{"compound": "GeNb₅Te₃", "space_group": "Cm", "method": "a learned potential, on a structure that the potential relaxed and DFT didn't", "volume after relaxation with a machine-learning interatomic potential instead of DFT [Å^3/atom]": 20.56, "MLIP formation energy (MLIP-relaxed structure, no DFT relaxation) [eV atom⁻¹]": -0.448, "ΔE_MLIP vs. competing phases (MLIP-relaxed, not DFT-relaxed) [meV atom⁻¹]": 68}
{"compound": "Li₂MgZr₃Se₆", "space_group": "I4₁/amd", "method": "a learned potential, on a structure that the potential relaxed and DFT didn't", "volume after relaxation with a machine-learning interatomic potential instead of DFT [Å^3/atom]": 19.53, "MLIP formation energy (MLIP-relaxed structure, no DFT relaxation) [eV atom⁻¹]": -1.440, "ΔE_MLIP vs. competing phases (MLIP-relaxed, not DFT-relaxed) [meV atom⁻¹]": 119}
{"compound": "Ba3GaN3", "space_group": "Pnma", "method": "a learned potential, on a structure that the potential relaxed and DFT didn't", "volume after relaxation with a machine-learning interatomic potential instead of DFT [Å^3/atom]": 21.28, "MLIP formation energy (MLIP-relaxed structure, no DFT relaxation) [eV atom⁻¹]": -0.601, "ΔE_MLIP vs. competing phases (MLIP-relaxed, not DFT-relaxed) [meV atom⁻¹]": 46}
{"compound": "Ti₄AlC₃", "space_group": "P6₃/mmc", "method": "a learned potential, on a structure that the potential relaxed and DFT didn't", "volume after relaxation with a machine-learning interatomic potential instead of DFT [Å^3/atom]": 11.95, "MLIP formation energy (MLIP-relaxed structure, no DFT relaxation) [eV atom⁻¹]": -0.800, "ΔE_MLIP vs. competing phases (MLIP-relaxed, not DFT-relaxed) [meV atom⁻¹]": 36}
{"compound": "Bi2Hg4TaF12", "space_group": "P1", "method": "a learned potential, on a structure that the potential relaxed and DFT didn't", "volume after relaxation with a machine-learning interatomic potential instead of DFT [Å^3/atom]": 19.00, "MLIP formation energy (MLIP-relaxed structure, no DFT relaxation) [eV atom⁻¹]": -2.162, "ΔE_MLIP vs. competing phases (MLIP-relaxed, not DFT-relaxed) [meV atom⁻¹]": 52}
{"compound": "La₂CuSiAs", "space_group": "P6₃/mmc", "method": "a learned potential, on a structure that the potential relaxed and DFT didn't", "volume after relaxation with a machine-learning interatomic potential instead of DFT [Å^3/atom]": 24.22, "MLIP formation energy (MLIP-relaxed structure, no DFT relaxation) [eV atom⁻¹]": -1.076, "ΔE_MLIP vs. competing phases (MLIP-relaxed, not DFT-relaxed) [meV atom⁻¹]": 6}
{"compound": "KPd₆B₄", "space_group": "P6/mmm", "method": "a learned potential, on a structure that the potential relaxed and DFT didn't", "volume after relaxation with a machine-learning interatomic potential instead of DFT [Å^3/atom]": 14.78, "MLIP formation energy (MLIP-relaxed structure, no DFT relaxation) [eV atom⁻¹]": -0.039, "ΔE_MLIP vs. competing phases (MLIP-relaxed, not DFT-relaxed) [meV atom⁻¹]": 191}
{"compound": "B₂CO₂F₆", "space_group": "C2/m", "method": "a learned potential, on a structure that the potential relaxed and DFT didn't", "volume after relaxation with a machine-learning interatomic potential instead of DFT [Å^3/atom]": 13.82, "MLIP formation energy (MLIP-relaxed structure, no DFT relaxation) [eV atom⁻¹]": -2.592, "ΔE_MLIP vs. competing phases (MLIP-relaxed, not DFT-relaxed) [meV atom⁻¹]": 14}
{"compound": "LiIr₂SnSi₂", "space_group": "P6₃/mmc", "method": "a learned potential, on a structure that the potential relaxed and DFT didn't", "volume after relaxation with a machine-learning interatomic potential instead of DFT [Å^3/atom]": 14.63, "MLIP formation energy (MLIP-relaxed structure, no DFT relaxation) [eV atom⁻¹]": -0.532, "ΔE_MLIP vs. competing phases (MLIP-relaxed, not DFT-relaxed) [meV atom⁻¹]": 36}
{"compound": "CaYOs4", "space_group": "P63mc", "method": "a learned potential, on a structure that the potential relaxed and DFT didn't", "volume after relaxation with a machine-learning interatomic potential instead of DFT [Å^3/atom]": 17.71, "MLIP formation energy (MLIP-relaxed structure, no DFT relaxation) [eV atom⁻¹]": -0.073, "ΔE_MLIP vs. competing phases (MLIP-relaxed, not DFT-relaxed) [meV atom⁻¹]": 85}
{"compound": "Li₃Pd₂", "space_group": "R-3m", "method": "a learned potential, on a structure that the potential relaxed and DFT didn't", "volume after relaxation with a machine-learning interatomic potential instead of DFT [Å^3/atom]": 14.41, "MLIP formation energy (MLIP-relaxed structure, no DFT relaxation) [eV atom⁻¹]": -0.307, "ΔE_MLIP vs. competing phases (MLIP-relaxed, not DFT-relaxed) [meV atom⁻¹]": 63}
{"compound": "Rb₄CaP", "space_group": "P4/nmm", "method": "a learned potential, on a structure that the potential relaxed and DFT didn't", "volume after relaxation with a machine-learning interatomic potential instead of DFT [Å^3/atom]": 57.00, "MLIP formation energy (MLIP-relaxed structure, no DFT relaxation) [eV atom⁻¹]": -0.416, "ΔE_MLIP vs. competing phases (MLIP-relaxed, not DFT-relaxed) [meV atom⁻¹]": 38}
{"compound": "Fe₂Sb₄C₂O₅F₂₄", "space_group": "C2", "method": "a learned potential, on a structure that the potential relaxed and DFT didn't", "volume after relaxation with a machine-learning interatomic potential instead of DFT [Å^3/atom]": 18.00, "MLIP formation energy (MLIP-relaxed structure, no DFT relaxation) [eV atom⁻¹]": -2.190, "ΔE_MLIP vs. competing phases (MLIP-relaxed, not DFT-relaxed) [meV atom⁻¹]": 31}
{"compound": "Er₃Hg₂Bi", "space_group": "P-3m1", "method": "a learned potential, on a structure that the potential relaxed and DFT didn't", "volume after relaxation with a machine-learning interatomic potential instead of DFT [Å^3/atom]": 25.07, "MLIP formation energy (MLIP-relaxed structure, no DFT relaxation) [eV atom⁻¹]": -0.620, "ΔE_MLIP vs. competing phases (MLIP-relaxed, not DFT-relaxed) [meV atom⁻¹]": 112}
{"compound": "B₃O₂F₁₃", "space_group": "C2", "method": "a learned potential, on a structure that the potential relaxed and DFT didn't", "volume after relaxation with a machine-learning interatomic potential instead of DFT [Å^3/atom]": 13.89, "MLIP formation energy (MLIP-relaxed structure, no DFT relaxation) [eV atom⁻¹]": -2.004, "ΔE_MLIP vs. competing phases (MLIP-relaxed, not DFT-relaxed) [meV atom⁻¹]": 31}
{"compound": "B₂AsP₃", "space_group": "Cmc2₁", "method": "a learned potential, on a structure that the potential relaxed and DFT didn't", "volume after relaxation with a machine-learning interatomic potential instead of DFT [Å^3/atom]": 14.80, "MLIP formation energy (MLIP-relaxed structure, no DFT relaxation) [eV atom⁻¹]": -0.260, "ΔE_MLIP vs. competing phases (MLIP-relaxed, not DFT-relaxed) [meV atom⁻¹]": 74}
{"compound": "Sc₃Ge₂O₄", "space_group": "P4/mmm", "method": "a learned potential, on a structure that the potential relaxed and DFT didn't", "volume after relaxation with a machine-learning interatomic potential instead of DFT [Å^3/atom]": 14.51, "MLIP formation energy (MLIP-relaxed structure, no DFT relaxation) [eV atom⁻¹]": -2.684, "ΔE_MLIP vs. competing phases (MLIP-relaxed, not DFT-relaxed) [meV atom⁻¹]": 320}
{"compound": "Y3AlTe4Se2", "space_group": "Cmc21", "method": "a learned potential, on a structure that the potential relaxed and DFT didn't", "volume after relaxation with a machine-learning interatomic potential instead of DFT [Å^3/atom]": 29.42, "MLIP formation energy (MLIP-relaxed structure, no DFT relaxation) [eV atom⁻¹]": -1.543, "ΔE_MLIP vs. competing phases (MLIP-relaxed, not DFT-relaxed) [meV atom⁻¹]": 26}
{"compound": "YIn₂O₄", "space_group": "R-3m", "method": "a learned potential, on a structure that the potential relaxed and DFT didn't", "volume after relaxation with a machine-learning interatomic potential instead of DFT [Å^3/atom]": 14.76, "MLIP formation energy (MLIP-relaxed structure, no DFT relaxation) [eV atom⁻¹]": -2.390, "ΔE_MLIP vs. competing phases (MLIP-relaxed, not DFT-relaxed) [meV atom⁻¹]": 178}
{"compound": "Hf2TiTe2", "space_group": "I4/mmm", "method": "a learned potential, on a structure that the potential relaxed and DFT didn't", "volume after relaxation with a machine-learning interatomic potential instead of DFT [Å^3/atom]": 23.71, "MLIP formation energy (MLIP-relaxed structure, no DFT relaxation) [eV atom⁻¹]": -0.696, "ΔE_MLIP vs. competing phases (MLIP-relaxed, not DFT-relaxed) [meV atom⁻¹]": 24}
{"compound": "ScTi₂GeO", "space_group": "Cmcm", "method": "a learned potential, on a structure that the potential relaxed and DFT didn't", "volume after relaxation with a machine-learning interatomic potential instead of DFT [Å^3/atom]": 14.09, "MLIP formation energy (MLIP-relaxed structure, no DFT relaxation) [eV atom⁻¹]": -1.542, "ΔE_MLIP vs. competing phases (MLIP-relaxed, not DFT-relaxed) [meV atom⁻¹]": 180}
{"compound": "selenium dioxide", "space_group": "P4₁", "method": "a learned potential, on a structure that the potential relaxed and DFT didn't", "volume after relaxation with a machine-learning interatomic potential instead of DFT [Å^3/atom]": 14.95, "MLIP formation energy (MLIP-relaxed structure, no DFT relaxation) [eV atom⁻¹]": -0.755, "ΔE_MLIP vs. competing phases (MLIP-relaxed, not DFT-relaxed) [meV atom⁻¹]": 42, "expt.": "SeO2 (P42/mbc): volume = 14.75 Å³/atom (286 K, diffraction), formation enthalpy = -236.1 kJ/mol (298 K)"}
{"compound": "TbBeAlB₃", "space_group": "Cmmm", "method": "a learned potential, on a structure that the potential relaxed and DFT didn't", "volume after relaxation with a machine-learning interatomic potential instead of DFT [Å^3/atom]": 10.89, "MLIP formation energy (MLIP-relaxed structure, no DFT relaxation) [eV atom⁻¹]": -0.353, "ΔE_MLIP vs. competing phases (MLIP-relaxed, not DFT-relaxed) [meV atom⁻¹]": 120}
{"compound": "TiNb₂Zn", "space_group": "P4₂/mmc", "method": "a learned potential, on a structure that the potential relaxed and DFT didn't", "volume after relaxation with a machine-learning interatomic potential instead of DFT [Å^3/atom]": 16.73, "MLIP formation energy (MLIP-relaxed structure, no DFT relaxation) [eV atom⁻¹]": -0.009, "ΔE_MLIP vs. competing phases (MLIP-relaxed, not DFT-relaxed) [meV atom⁻¹]": 90}